Computed values

We ran r2SCAN+rVV10 on Ba2Ti2SnO8 (C2/m) and found that its volume is 15.0 Å3/atom.

When Zn2Cd2SSe2Te (Amm2, orthorhombic) is calculated with hybrid DFT (HSE06), the volume is 26.5 Å3/atom.

We ran PET-OMat-S (machine-learned potential) on CaMnSb2 (P4/nmm, tetragonal) and found that its volume is 25.1 Å3/atom.

When ScPt2Ni (I4/mmm, tetragonal) is calculated with DFT-PBEsol, the volume is 14.7 Å3/atom.

We ran vdW-DF-cx on CuAsSe4 (C2/m, monoclinic) and found that its volume is 20.4 Å3/atom.

We ran DFT (r2SCAN) on Mg4S2SeTe (P4/mmm) and found that its volume is 20.6 Å3/atom.

We ran PET-OMAD-S+D3(BJ) (machine-learned potential) on C10H14O4Pt (P-1, triclinic) (under 4 GPa) and found that its volume is 7.4 Å3/atom. Experiment gives C10H14O4Pt (P-1) at ambient pressure a volume of 9.54 Å³/atom (200 K, diffraction).

We ran DFT (LDA) on C4H2N4S4 (C2/c, monoclinic) (under 4.5 GPa) and found that its volume is 11.2 Å3/atom. As measured, C4H2N4S4 (C2/c) at ambient pressure has a volume of 15.05 Å³/atom (291 K, diffraction).

We ran DFT (r2SCAN) on CuS (copper(II) sulfide) (R3m, rhombohedral) and found that its volume is 17.2 Å3/atom. When CuS (P63/mmc) is measured, the volume is 17.01 Å³/atom (diffraction).

When Rb2CrCl2Br2 (I4/mmm, tetragonal) is calculated with DFT (r2SCAN), the volume is 30.5 Å3/atom.

When Sr2IrGe (R3m) is calculated with hybrid DFT (HSE06), the volume is 33.4 Å3/atom.

We ran EAM (force field) on Ni3CuAl6 (P3m1, trigonal) and found that its volume is 15.8 Å3/atom.